First-principles data

When ordered SnS0.25Se0.5Te0.25 [No. 160] is calculated with DFT-r2SCAN, the formation energy from the elements is -0.37 eV per atom.
When GaSb3N3As [No. 156] is calculated with DFT-HSE06 (remark: doubtful: this method may have relaxed the cell to another structure than the given one), the calculated direct gap E_g,dir is 0.824 eV and the harmonic average of the effective mass of holes over crystal directions is 0.620 mₑ.
When Hg3Ga3Te2SeI3 [No. 157] is calculated with rVV10, the V/N is 33.2 A^3/atom.
We ran SevenNet-0 (machine-learned potential) on Zr2VN3 [No. 38] and found that its lowest ω_opt(Γ) (< 0 if imaginary) is 34.08 cm-1.
We ran DFT-HSE06 on InBiSbTe [No. 2] and found that its calculated bandgap energy is 0.00 eV.
We ran rVV10 on HfTe2 [P63mc] (on the lattice of TiTe2) and found that its D(E) averaged from about 0.2 eV below to about 0.2 eV above E_F is 0.343 states/eV per atom.
We ran DFT (LDA) on In2PbGeTe2 [Cm] (+1% biaxial strain in the (001) plane) and found that its elastic strain energy is 1.593 meV atom⁻¹ and its average in-plane normal stress (+ tensile, − compressive) is 0.717 GPa.
We ran DFT-PBEsol on ordered Ca3Mg0.5Cd1.5Al [No. 107] and found that its lowest ω_opt(Γ) (< 0 if imaginary) is 40.62 cm-1.
We ran DFT-r2SCAN on WIr [No. 141] and found that its formation energy from the elements is -0.13 eV per atom.
We ran DFT (LDA) on ordered Cs0.5Rb0.5AsF4 [No. 5] and found that its mixing energy relative to CsAsF4 and RbAsF4 in the C2 structure is 0.007 meV atom⁻¹.
We ran DFT-HSE06 on GaTaSe4 [No. 13] and found that its calculated bandgap energy is 0.83 eV.
We ran DFT-r2SCAN on Ba2CrNbS4O2 [No. 139] (remark: not the ground state) and found that its highest Γ-point phonon frequency of the simulation cell is 687.4 cm-1 and its largest local spin magnetic moment μ_spin is 2.570 Bohr magnetons.
When Fe6Ir2RhAu3 [C2/m] is calculated with DFT-PBEsol, the formation energy from the elements is 0.11 eV per atom.
We ran DSH on AgAlSnS4 [No. 82] and found that its calculated bandgap energy is 3.37 eV.
We ran AM05 on BaNb2O6 [No. 55] and found that its calculated direct gap E_g,dir is 3.137 eV. Measurements on BaNb2O6 (C2221) find a band gap of 3.84 eV (powder, diffuse reflectance).
When SrIrRhB2 [No. 119] is calculated with DFT-r2SCAN, the formation energy from the elements is -0.64 eV per atom.